Calculated properties

Crystal  Space group  Case  Functional  Mean atomic volume [Å³/atom]  experimental value
SrBrI  P4/nmm  -  LDA  31.9  -
Ir4Cu3  R3  at 10 GPa  SCAN+rVV10  12.3  -
RbZnInBr6  P312  -  PBEsol+D3(BJ)  32.1  -
Zr3TiS8  R-3m, rhombohedral  at 4 GPa  r2SCAN+D3(BJ)  20.5  -
WAl  Fd-3m, cubic  -  r2SCAN  15.0  -
AlAsO4  Cmmm  -  PBEsol  9.2  AlAsO4 (P3121): volume = 13.66 Å³/atom (diffraction)
Na2LiTlCl6  Fm-3m, cubic  -  r2SCAN  26.0  -
SrMg2PAs  I4mm, tetragonal  -  PET-OMAD-S (machine-learned potential)  22.9  -
Ba2Ca2Sb2O  I4/mmm, tetragonal  -  WC  29.4  -
Cd3SnS2Te2  P3m1, trigonal  at 6 GPa  r2SCAN  28.2  -
orthorhombic Cu2GeSe3  Imm2, orthorhombic  -  rev-vdW-DF2  22.5  Cu2GeSe3 (Cc): volume = 21.48 Å³/atom (293 K, diffraction)
HgF  I4/mmm, tetragonal  -  vdW-DF3-opt2  18.8  volume = 18.25 Å³/atom (diffraction)
Sc2C  I41/amd  -  MACE-MPA-0 (machine-learned potential)  17.2  -
BaCaTe2  P4/mmm  -  BLYP  40.8  -
Nb5Ag  Cmmm, orthorhombic  -  LDA  17.0  -
Cd3Y6Al2In  Immm, orthorhombic  -  PET-OMat-S (machine-learned potential)  25.4  -